Q: What does DFT (PBEsol) give for ordered Mg0.5Zn0.5S (P-4m2, No. 115)?
A: The ρ is 3.066 g/cm^3, the average distance from each atom to its closest neighbor is 2.371 Å, the a-axis length is 3.879 Å, the lattice constant c is 11.07 Å and the mean distance between the sulfur site and the 4 closest atoms is 2.384 Å.

Q: What does rev-vdW-DF2 give for AlB2P3 (Cmcm, No. 63) (external pressure of 8 GPa)?
A: The ρ is 3.013 g/cm^3, the average distance from each atom to its closest neighbor is 1.978 Å, the minimum first-shell coordination distance d_min of Al is 2.430 Å, the distance from aluminum to the furthest atom in its first coordination sphere is 2.484 Å and the ΔV/V_0 is -26.08 %.

Q: What does DFT (PBEsol) give for Ga3PAs2 (Cc, No. 9)?
A: The ρ is 4.960 g/cm^3, the average distance from each atom to its closest neighbor is 2.388 Å, the a-axis length is 6.838 Å, the length of lattice vector b is 11.85 Å, the lattice constant c is 6.837 Å and the β (conventional cell) is 109.4 °.

Q: What does r2SCAN meta-GGA give for ordered MgPbSe0.5Te1.5 (Fmm2, No. 42)?
A: The ρ is 5.034 g/cm^3, the average distance from each atom to its closest neighbor is 2.774 Å, the a-axis length is 9.156 Å, the length of lattice vector b is 9.594 Å, the lattice constant c is 13.89 Å and the mean distance between the lead site and the 4 closest atoms is 3.093 Å.

Task: estimate the DFT (PBE) result for ordered CdS0.2Te0.8 (R3m, No. 160).
Answer: ρ 5.378 g/cm^3, average distance from each atom to its closest neighbor 2.773 Å, a-axis length 4.586 Å, lattice constant c 56.18 Å and mean distance between the cadmium site and the 4 closest atoms 2.811 Å

Q: What does DFT (PBE) give for Nb2ZrPb3O9 (Pmm2, No. 25)?
A: The ρ is 8.193 g/cm^3, the average distance from each atom to its closest neighbor is 2.158 Å, the a-axis length is 4.116 Å, the length of lattice vector b is 12.43 Å, the lattice constant c is 4.132 Å and the mean distance between the niobium site and the 5 closest atoms is 2.050 Å.

Q: What does DFT-LDA give for SnZrSr2O6 (P4/mmm, No. 123)?
A: The ρ is 5.942 g/cm^3, the average distance from each atom to its closest neighbor is 2.189 Å, the a-axis length is 4.077 Å, the lattice constant c is 8.087 Å and the mean distance between the zirconium site and the 6 closest atoms is 2.041 Å.

Q: What does DFT (PBE) give for BaSrPd4Bi4 (C2/m)?
A: The ρ is 9.055 g/cm^3, the average distance from each atom to its closest neighbor is 2.902 Å, the a-axis length is 12.51 Å, the length of lattice vector b is 4.791 Å, the lattice constant c is 10.45 Å and the β (conventional cell) is 119.5 °.

Task: estimate the DFT-LDA result for ErNaS2 (R-3m, No. 166).
Answer: ρ 5.079 g/cm^3, average distance from each atom to its closest neighbor 2.711 Å, a-axis length 3.869 Å, lattice constant c 19.25 Å and mean distance between the erbium site and the 6 closest atoms 2.671 Å
In the lab, it shows a = 3.933, c = 19.838 Å (delafossite (alpha-NaFeO2 type), 300 K, hexagonal setting, powder XRD).

Q: What does DFT (PBEsol) give for CoPtNi (P3m1, No. 156) (remark: not the ground state; doubtful)?
A: The ρ is 14.09 g/cm^3, the average distance from each atom to its closest neighbor is 2.476 Å, the a-axis length is 2.623 Å, the lattice constant c is 6.187 Å and the mean distance between the platinum site and the 12 closest atoms is 2.631 Å.

Q: What does r2SCAN meta-GGA give for ordered ZnS0.25Se0.25Te0.5 (P3m1, No. 156)?
A: The ρ is 5.259 g/cm^3, the average distance from each atom to its closest neighbor is 2.480 Å, the a-axis length is 4.117 Å, the lattice constant c is 27.01 Å and the mean distance between the zinc site and the 4 closest atoms is 2.528 Å.

Task: estimate the DFT (PBE) result for Rh2NiCuF12 (P-1, No. 2).
Answer: ρ 4.584 g/cm^3, average distance from each atom to its closest neighbor 1.953 Å, a-axis length 5.062 Å, length of lattice vector b 5.399 Å, lattice constant c 8.764 Å and mean distance between the nickel site and the 6 closest atoms 1.980 Å